First-principles data

monoclinic NaOH (space group P21/m, monoclinic), ε_[010] = +1.5%, uniaxial by hybrid DFT (HSE06) -> calculated band-gap energy 4.80 eV
wurtzite GaP (space group P63mc) by HSE06@PBE -> calculated band-gap energy 2.03 eV; vs experimental value: GaP (P63mc): band gap = 2.19 eV (nanostructure, film, 10 K, photoluminescence excitation)
monoclinic HfV3O8 (hafnium vanadium oxide) (space group P2/m, monoclinic) by SCAN -> calculated band-gap energy 0.00 eV
trigonal InGaAlP3 (indium gallium aluminum phosphide) (space group P3m1, trigonal), [0001]–[11-20] shear strain: +4.5% by DFT (r2SCAN) -> calculated band-gap energy 1.46 eV
tetragonal YNi2B2C (space group I4/mmm, tetragonal), +2% biaxial strain parallel to (001) by DFT-PBEsol -> calculated band-gap energy 0.00 eV; vs experimental value: unstrained YNi2B2C (I4/mmm): band gap = 0 eV (a metal, no gap)
W2TeO9 (space group Cmmm) by HSE06@PBE -> calculated band-gap energy 2.28 eV
trigonal InCl3 (indium chloride) (space group P-3m1, trigonal), 12 GPa by DFT-PBEsol -> calculated band-gap energy 0.50 eV
pirquitasite (Ag2ZnSnS4) (space group I-4, tetragonal) by DFT (r2SCAN) -> calculated band-gap energy 0.96 eV
monoclinic Cd2Mg3Se2Te3 (space group Cm, monoclinic) by B3LYP -> calculated band-gap energy 2.54 eV
tetragonal ordered KCl0.5Br0.5 (space group P4/mmm, tetragonal), lattice fixed to that of Tl2ClBr by DFT-PBEsol -> calculated band-gap energy 3.81 eV
orthorhombic PtNiGeSi (space group Pmn21, orthorhombic), ε_[010] = +1.5%, uniaxial by DFT-PBE -> calculated band-gap energy 0.00 eV
HfGe2SiO8 (space group P3) by HSE06@PBE -> calculated band-gap energy 5.40 eV
trigonal HfWN2 (hafnium tungsten nitride) (space group P-3m1, trigonal) by PW91 -> calculated band-gap energy 0.00 eV
orthorhombic Rb2Pt3S4 (rubidium platinum sulfide) (space group Fmmm, orthorhombic) by HSEsol -> calculated band-gap energy 2.41 eV
L12 Fe3Pt (space group Pm-3m), +2.4% biaxial strain in the (001) plane, other dimensions held by DFT (r2SCAN) -> calculated band-gap energy 0.00 eV
monoclinic BaNaAgSnSe4 (space group C2, monoclinic), 2 GPa by HSE06@PBE -> calculated band-gap energy 1.57 eV
orthorhombic ZnIn2Se4 (zinc indium selenide) (space group Aem2, orthorhombic) by DFT-PBE -> calculated band-gap energy 0.95 eV; vs experimental value: ZnIn2Se4 (phase not stated): band gap = 1.82 eV (single crystal, photoelectric measurements)
PdNi (space group P-6m2), +1.5% biaxial strain in the (10-10) plane, other dimensions held by DFT (LDA) -> calculated band-gap energy 0.00 eV
Ni6GeSi (space group P4/mmm) by optB88-vdW -> calculated band-gap energy 0.00 eV
monoclinic InGaO3 (space group C2/m), -1.5% uniaxial strain along [010], other dimensions held by HSE06@PBE -> calculated band-gap energy 3.44 eV; vs experimental value: unstrained InGaO3 (β-Ga2O3 type, C2/m): band gap = 3.3 eV (approximate)
O3-NaCoO2 (space group R-3m) by GW (G₀W₀@PBE) -> calculated band-gap energy 1.71 eV
TiS (space group P63/mmc), +0.75% biaxial strain in the (0001) plane by DFT-PBE -> calculated band-gap energy 0.00 eV
SiGe (space group C2/m) by DFT (LDA) -> calculated band-gap energy 0.41 eV; vs experimental value: Si0.5Ge0.5 (alloy, amorphous): optical gap = 1.43 eV (film, hydrogenated a-Si,Ge:H, about 50 at.% Ge, magnetron sputtered, Tauc plot)
Mo3S4Se2, sheet by hybrid DFT (HSE06) -> calculated band-gap energy 2.12 eV